DFT results

V2AlC MAX phase [P63/mmc], +4.5% uniaxial strain along [1-100], other dimensions held | PBEsol+DMFT | calculated band gap 0.00 eV; vs experimental value: unstrained V2AlC (MAX phase, P63/mmc): band gap 0 eV (a metal, no gap)
monoclinic As2O8PtSr [C2/m], keeping the BaPtAs2O8 lattice | HSE | calculated band gap 3.10 eV
orthorhombic MoN3Y [Pmc21] | r2SCANh | calculated band gap 1.92 eV
cubic PtV [Pm-3m] | PBEsol+DMFT | calculated band gap 0.00 eV
orthorhombic Ca2Ga4PdPtSn2 [Amm2] | mBEEF | calculated band gap 0.00 eV
orthorhombic AlB4N5 [Imm2], pressure: 12 GPa | HSE | calculated band gap 4.68 eV
Ba2BiI [R-3m] | r2SCAN0 | calculated band gap 2.26 eV
Cu2AgAl3S6 [C2] | r²SCAN | calculated band gap 1.82 eV
tetragonal Al4AsNP2 [P-4m2], keeping the Ga4NP2As lattice | CAM-B3LYP | calculated band gap 4.45 eV
NaRhSe2 [R-3m] | DD-RSH-CAM | calculated band gap 1.63 eV
tetragonal MgTe4Zn3 [P-42m], keeping the MnZn3Te4 lattice | HISS | calculated band gap 2.72 eV; vs experimental value: unstrained MgTe4Zn3 (alloy, F-43m): band gap 2.4 eV (UV-vis-NIR transmittance)
monoclinic Br4Li2Pb [C2/m] | DD-RSH-CAM+SOC | calculated band gap 4.47 eV
ZnIn2TiO6 [R3] | evGW@r2SCAN | calculated band gap 4.53 eV
L12 CoNi3 [Pm-3m] | vdW-DF-cx | calculated band gap 0.00 eV
Ta4W3Al [Pmmm] | HSE | calculated band gap 0.00 eV
AuCu2Al [Pmmm] | HSE12s+SOC | calculated band gap 0.00 eV
trigonal GeSi5Sn2 [P3m1], ε_biax = +0.8% in the (0001) plane | HISS+SOC (remark: doubtful) | calculated band gap 0.34 eV
tetragonal AgCd2InS4 [I-42m], ε_biax = -3% in the (001) plane | HSE | calculated band gap 1.78 eV
orthorhombic BaI3K [Cmcm] | r²SCAN | calculated band gap 4.01 eV
monoclinic AuPdZn [Cm], ε_biax = -0.75% in the (001) plane | HSEsol | calculated band gap 0.00 eV
tetragonal B2Nb3 [P4/mbm] | HISS | calculated band gap 0.00 eV; vs experimental value: band gap 0 eV (metallic, no gap)
HfZr2Co3Zn3In3 [Imm2] | HSE | calculated band gap 0.16 eV
tetragonal digallium triselenide [I41md], ε_biax = +2.4% in the (001) plane | GW (G0W0@r2SCAN) | calculated band gap 3.15 eV; vs experimental value: unstrained Ga2Se3 (phase not stated): band gap 2.0 eV
palladium | WC | calculated band gap 0.00 eV; vs experimental value: band gap 0 eV (a metal, no gap)
tetragonal tristrontium aluminate [I4/mmm], pressure: 6 GPa | HSE | calculated band gap 3.85 eV; vs experimental value: Sr3Al2O6 (Pa-3) at ambient pressure: band gap 6.3 eV
Cd2GeSiAs4 [I-4], at 3 GPa | HSE | calculated band gap 1.21 eV
monoclinic Cd3Se4Zn [Cm] | HSE | calculated band gap 1.63 eV
orthorhombic CdPd6V3Zn2 [Cmmm] | HSEsol | calculated band gap 0.00 eV
tetragonal GeTi2 [I4/mcm], keeping the Hf2Ge lattice | HSE | calculated band gap 0.00 eV
cubic Ni2Ti [Fd-3m], -1.6% [001] uniaxial strain | r²SCAN | calculated band gap 0.00 eV
α-cristobalite GeO2 [P41212], +1% biaxial strain in the (110) plane | r2SCAN+D3(BJ)-ATM | calculated band gap 4.20 eV; vs experimental value: unstrained GeO2 (rutile, P42/mnm): band gap 4.68 eV
rhombohedral Al3Ga2PSb4 [R3m], under +3% shear between [0001] and [11-20] | DFT-LDA | calculated band gap 0.00 eV